- Pd4AuCuSn2 in Pmmm, -4.5% biaxial strain in the (001) plane, other dimensions held: DFT (PBEsol) DOS within ~0.2 eV of E_F 0.518 states/eV per atom, elastic strain energy 83.25 meV atom⁻¹, average of the two in-plane principal stresses (tension taken as positive) -21.38 GPa
- L12 CrPt3 in Pm-3m, +3% biaxial strain in the (110) plane, other dimensions held: WC DOS within ~0.2 eV of E_F 1.312 states/eV per atom, mean carrier speed at the Fermi energy 3.021 10⁵ m/s, near-E_F spin polarization 56.19 %, highest spin moment of any atom 2.790 μB; vs measured: unstrained CrPt3 (Pm-3m): ordered moment 2.88 μB (for Cr, polarized neutron diffraction)
- ruthenium palladium iridium silicide (RuPd₃Ir₂Si₃) in Amm2, on the lattice of RuPd3Ni2Si3: rVV10 DOS within ~0.2 eV of E_F 0.525 states/eV per atom
- scandium indium selenide (Sc₂InSe) in P6₃/mmc: SG4 DOS within ~0.2 eV of E_F 0.567 states/eV per atom
- Ge3Sn4C3 in R3m, at 10 GPa: DFT (r2SCAN) DOS within ~0.2 eV of E_F 0.246 states/eV per atom
- hafnium nitride (Hf₂N) in P4₂/mnm: DFT (r2SCAN) DOS within ~0.2 eV of E_F 0.393 states/eV per atom
- Cd₅Cu intermetallic in P4/mmm: DFT (r2SCAN) (remark: doubtful: the k-mesh, or the interpolation on it, may be too coarse) DOS within ~0.2 eV of E_F 0.357 states/eV per atom
- B19 TiPd in Pmma, -3.6% uniaxial strain along [100]: rSCAN DOS within ~0.2 eV of E_F 1.028 states/eV per atom, mean carrier speed at the Fermi energy 3.127 10⁵ m/s
- zirconium indium nitride (Zr₂InN) in P6₃/mmc, +0.8% biaxial strain in the (0001) plane: DFT (PBEsol) DOS within ~0.2 eV of E_F 0.419 states/eV per atom, elastic strain energy 1.453 meV atom⁻¹, average of the two in-plane principal stresses (tension taken as positive) 1.836 GPa
- Sr₄CaZn intermetallic in P4/mmm: r2SCAN+SOC DOS within ~0.2 eV of E_F 1.157 states/eV per atom
- Ba₃NaMg₄ intermetallic in P4/mmm: DFT (r2SCAN) DOS within ~0.2 eV of E_F 0.850 states/eV per atom
- TiNb3CN3 in P3m1, +0.8% biaxial strain in the (0001) plane: DFT (r2SCAN) DOS within ~0.2 eV of E_F 0.426 states/eV per atom, elastic strain energy 1.066 meV atom⁻¹, average of the two in-plane principal stresses (tension taken as positive) 1.991 GPa
- LaAg₂Pb₂ intermetallic in I4/mmm: revTPSS DOS within ~0.2 eV of E_F 0.287 states/eV per atom
- Ni₄Cu₂InGa intermetallic in I4/mmm, on the lattice of Pt4Cu2InGa: rev-vdW-DF2 DOS within ~0.2 eV of E_F 0.423 states/eV per atom, highest spin moment of any atom 0.000 μB
- UPSe in P4/nmm, +2.4% uniaxial strain along [001]: hybrid DFT (HSE06) DOS within ~0.2 eV of E_F 0.320 states/eV per atom, near-E_F spin polarization 64.74 %, highest spin moment of any atom 2.371 μB; vs measured: unstrained UPSe (ZrSiS type, P4/nmm): ordered moment 1.4 μB (for U)
- Sc₃Pt₂In intermetallic in P4/mmm: DFT (r2SCAN) DOS within ~0.2 eV of E_F 0.569 states/eV per atom